## Ni2SiGe [Fm-3m], at 4 GPa
SCAN results
calculated bandgap energy: 0.00 eV

## CsCuAs [C2/m], -0.5% biaxial strain in the (100) plane
PET-OMAD-S (machine-learned potential) results
strain-induced change in total energy: 0.264 meV per atom
average in-plane stress (σ_xx + σ_yy)/2 (tensile > 0): -0.285 GPa

## Zr3Se5Te [R3]
r²SCAN+D3(BJ) results
calculated bandgap energy: 0.45 eV

## GaAsO4 [P21/c]
r²SCAN results
isotropic aggregate V_S: 4.650 km s⁻¹
Debye temperature from elastic constants: 725.6 K

## NpTeO5, two-dimensional structure
HSE results
total magnetic moment per atom: 0.14 Bohr magnetons per atom

## ordered Cd0.75Hg0.25S [Amm2], +1.5% biaxial strain parallel to (010), zero out-of-plane strain
r²SCAN results
hole effective mass (harmonic mean over directions): 0.425 m_0
median photon energy of the optical transitions: 5.340 eV
strain-induced change in total energy: 4.353 meV per atom
average in-plane stress (σ_xx + σ_yy)/2 (tensile > 0): 1.885 GPa

## A15 Nb3Sn [Pm-3n]
HISS results
electronic density of states near the Fermi level (within about 0.2 eV): 1.137 states/eV per atom

## ZrTiMoCo [P4mm]
DFT-LDA results
total magnetic moment per atom: 0.00 Bohr magnetons per atom

## La2CoIn8 [P4/mmm]
SevenNet-l3i5 (machine-learned potential) results
minimum optical phonon frequency ω_min at the Γ point (imaginary modes negative): 32.52 cm⁻¹

## Hg4SSe3 [Pmm2]
Stillinger-Weber (force field) results
minimum optical phonon frequency ω_min at the Γ point (imaginary modes negative): 46.69 cm⁻¹

## NpN [P63/mmc]
HSE results
remark: doubtful
energy relative to the rock-salt phase: 359.6 meV per atom

## CaMgMo2N6 [P1], +2% biaxial strain in the (010) plane, other dimensions held
GGA-PBEsol results
remark: doubtful: it relaxed to a cell whose proportions differ from the given one's by over 8%
hole effective mass (harmonic mean over directions): 1.028 m_0
strain-induced change in total energy: 7.433 meV per atom
average in-plane stress (σ_xx + σ_yy)/2 (tensile > 0): 4.443 GPa

## Ca3Ta2O3Te4 [P63]
r²SCAN results
remark: without LO-TO splitting
highest-frequency Γ mode without LO–TO splitting: 800 cm⁻¹

## HfSeH2 [R3m]
MACE-MPA-0 (machine-learned potential) results
Voigt–Reuss–Hill shear modulus: 74.85 GPa
E_VRH: 172.6 GPa
C11: 195.3 GPa
C12: 45.31 GPa
C13: 16.35 GPa
C33: 201.1 GPa

## Nb4W2PtCu [R-3m]
DFT-LDA results
electronic density of states near the Fermi level (within about 0.2 eV): 1.051 states/eV per atom

## NbTe2 [P63/mmc]
rev-vdW-DF2 results
formation enthalpy: -0.42 eV per atom

## Li2TeS4 [I-42m]
r²SCAN+rVV10 results
remark: doubtful
hole effective mass (harmonic mean over directions): 0.680 m_0

## BaZrO3 [I4/mcm]
r²SCAN0 results
calculated minimum direct energy gap: 5.870 eV
expt.: BaZrO3 (cubic perovskite, Pm-3m): smallest direct gap 4.89 eV (UV-visible transmittance)

## CrPt6Pb [P4/mmm]
GGA-PBEsol results
total magnetic moment per atom: 0.35 Bohr magnetons per atom

## Cd5ZnSTe5 [Pmm2]
PBEsol+U results
electron effective mass m*: 0.06 m_0

## Sb2O2Se [Immm], at 1 GPa
r²SCAN results
distance from selenium to the furthest atom in its first coordination sphere: 2.859 angstrom
volumetric change: -1.159 %

## Fe3Cu [P63/mmc]
EAM (force field) results
average volume per atom: 12.1 A^3/atom

## Pt5SSe8Te [P3m1], +1.5% biaxial strain in the (0001) plane
rev-vdW-DF2 results
calculated bandgap energy: 0.00 eV

## W5Co [Cmmm]
GGA-PBEsol results
total magnetic moment per atom: 0.26 Bohr magnetons per atom